crystal	space group	system	measured	theory	result
Li2CaSiO4	I-42m, tetragonal	-	-	GW (G0W0 from r2SCAN)	calculated E_gap 8.63 eV
Ba2HgTeO6	C2/m, monoclinic	-	-	AFQMC on the volume (with the RPA's size correction)	bulk modulus K calculated with AFQMC 103 GPa; volume from auxiliary-field quantum Monte Carlo 15.09 Å³ per atom; relative AFQMC correction to the equilibrium volume -1.6 %
BaSr3Y2Os2O12	Pn-3	-	-	r2SCAN	G 69 GPa; elastic modulus 179 GPa
YAB (YAl3(BO3)4)	R32, rhombohedral	-	optical gap 7.5 eV (ultraviolet transmission cutoff)	HSE06	calculated E_g^dir 7.42 eV
Cu2NiSiO5	C2/m, monoclinic	-	-	r2SCAN+U	V/N 11.6 Å³ per atom
ordered Mg0.75Hg0.25S	P-43m, cubic	-	-	r2SCAN	E_form -1.29 eV/atom
Fe3PbSi2	P6/mmm, hexagonal	-	-	r2SCAN	V/N 15.1 Å³ per atom
orthorhombic MnAl6	-	-	-	r2SCAN	net spin moment 0.00 Bohr magnetons per atom
Pd2PtCu	Cmmm	(010) surface	-	r2SCAN	γ_surf 1.91 J/m2
K6Na2MnW6O24·12H2O	R-3m	-	-	r2SCAN+U+rVV10	calculated E_g^dir 3.02 eV
Co2CuGe2 (013) surface	Pmma, orthorhombic	-	-	r2SCAN	γ_surf 1.54 J/m2
CePtBi	F-43m	-	-	HSE06	calculated E_gap 0.00 eV
PF5	P63/mmc	(11-22) surface	-	r2SCAN+rVV10	γ_surf 0.12 J/m2
PbMn2F6	P-31m, trigonal	-	-	HSE06	calculated E_g^dir 4.72 eV
Tl2MoF5	C2/c, monoclinic	-	-	r2SCAN+U	G 10 GPa; elastic modulus 26 GPa
EuGa4	I4/mmm, tetragonal	-	volume 20.94 Å³/atom (diffraction)	r2SCAN	V/N 20.2 Å³ per atom
CuSbSe	Pbcn, orthorhombic	-	-	r2SCAN	E_form -0.16 eV/atom
CsBaI3	Pnma, orthorhombic	-	-	r2SCAN	bulk modulus B_0 11 GPa
YO(OH)	P21/m	-	-	r2SCAN+rVV10	G 61 GPa; elastic modulus 157 GPa
Sc2GeTe4 (001) surface	C2/m, monoclinic	-	-	r2SCAN	γ_surf 0.25 J/m2
Nowotny–Juza LiCdAs	-	-	-	HSE06	calculated E_g^dir 0.69 eV
Mg2Pt4Si3	Cmce	-	-	r2SCAN	net spin moment 0.00 Bohr magnetons per atom
α-MnTe	-	-	formation enthalpy -111.3 kJ/mol (powder, 298 K, calorimetry)	r2SCAN	E_form -0.56 eV/atom
orthorhombic LiGaSe2	-	-	-	r2SCAN	net spin moment 0.00 Bohr magnetons per atom